CuPt-ordered Ga2PAs in R3m by MS2 => calculated widest gap near the Fermi level 1.504 eV, calculated gap between filled and empty levels 1.504 eV [measured: Ga2PAs (alloy, F-43m): band gap = 2.0 eV (300 K)]
WSiGe (010) in Cmmm, film 15.9 angstroms in thickness by LDA => mean distance to the nearest neighbour 2.572 Å, distance between the film's outermost nuclei 15.13 Å, shortest distance between two atoms 2.401 Å
Hf2MoSiC4 in P3m1, B_C (next to 1 Hf and 3 Mo), 1 of 16 replaced by GGA-PBE (remark: doubtful: it includes the strain energy of another functional's geometry) => substitution energy 0.65 eV
VNi2, film with its surfaces parallel to the (001) planes, about 8 Å thick, with platinum in place of the outermost nickel by LDA => density of states within about 0.2 eV of the Fermi level 1.073 states/eV per atom
CaIrO3 (calcium iridate) in Cmcm by LAK => volume 11.7 Å³/atom [measured: volume = 11.34 Å³/atom (298 K, diffraction)]
VO2, (100) film, about 11 Å thick, with Se for the outermost O by GGA-PBEsol => density of states within about 0.2 eV of the Fermi level 0.460 states/eV per atom, spin polarisation near the Fermi level 82.89 %, largest spin moment on one atom 1.288 μB
ordered BiSbSe0.5Te2.5 in P2/m by LDA (remark: doubtful: it includes the strain energy of another functional's geometry) => formation energy -0.17 eV/atom
ordered Hf0.25Ti0.75O2 in P-4m2, neutral Hf_Ti (site 2 of 2), vs. pure elements, 48 atoms/cell by PET-OMat-S (machine-learned potential) => formation energy -1.38 eV
SnSi5 in P-3m1, B_Si (site 4 of 5), 1 of 30 replaced by GGA-PBEsol => lattice constant a 3.908 Å, lattice constant c 19.59 Å, mean distance from the doped site to its 4 nearest neighbours 2.184 Å, change in volume per atom -2.386 %
ordered In0.4Ga0.6As in Cm by GGA-PBE => lattice constant a 7.264 Å, lattice constant b 4.194 Å, lattice constant c 17.32 Å
LaSi2TaO8 (100) in I-4m2, film 10.3 angstroms in thickness by HSE06@PBE => electron affinity 3.22 eV
trirutile-type magnesium tantalate (001), film 13.8 angstroms in thickness by HSE06@PBE => calculated band gap 4.69 eV [measured: bulk MgTa2O6 (P42/mnm): band gap = 4.28 eV (absorption edge in optical transmission)]
H5P3O10 in P-1 by LDA => volume 8.7 Å³/atom
Al5InGa2P6As2 in P1 by PET-OMat-S (machine-learned potential) => bulk modulus 73 GPa
ordered Ga0.5Al0.5P in P3m1, neutral V_Al, 36-atom supercell by GGA-PBEsol => net spin moment of the cell 1.072 μB, largest spin moment on one atom 0.176 μB
Ga2Al3 in C2/m, (010) surface, 7.4 Å film by GGA-PBE => work function 3.99 eV
WSSe in P3m1, two-dimensional structure, number of layers: 4 by MS2 (remark: doubtful) => ionization potential 3.53 eV
ordered Mg0.5Zn0.5O in Pmc2_1, Y_Mg, 1 of 8 replaced by r²SCAN => lattice constant a 3.326 Å, lattice constant b 5.688 Å, lattice constant c 5.176 Å, mean distance from the doped site to its 4 nearest neighbours 2.149 Å, change in volume per atom 3.697 %
phenacite-type germanium nitride by GGA-PBE => calculated widest gap near the Fermi level 2.412 eV, calculated gap between filled and empty levels 2.412 eV
ZrCuSi2 in P4/nmm by GGA-PBEsol => density of states within about 0.4 eV of the Fermi level 0.391 states/eV per atom
CoNi2Si3Ge3 in Imm2 by WC => density of states within about 0.4 eV of the Fermi level 0.286 states/eV per atom
orthorhombic strontium hafnate in Pnma by r²SCAN (remark: doubtful: it includes the strain energy of another functional's geometry) => formation energy -3.75 eV/atom [measured: formation enthalpy = -426.26 kcal/mol (298 K)]
ZrSnSe2Te2 in P2/m, sheet, 2 layers by PBE+D3(BJ) (remark: doubtful) => density of states within about 0.2 eV of the Fermi level 0.292 states/eV per atom
HfV2H4 in I4_1/a by r²SCAN => density of states within about 0.4 eV of the Fermi level 0.440 states/eV per atom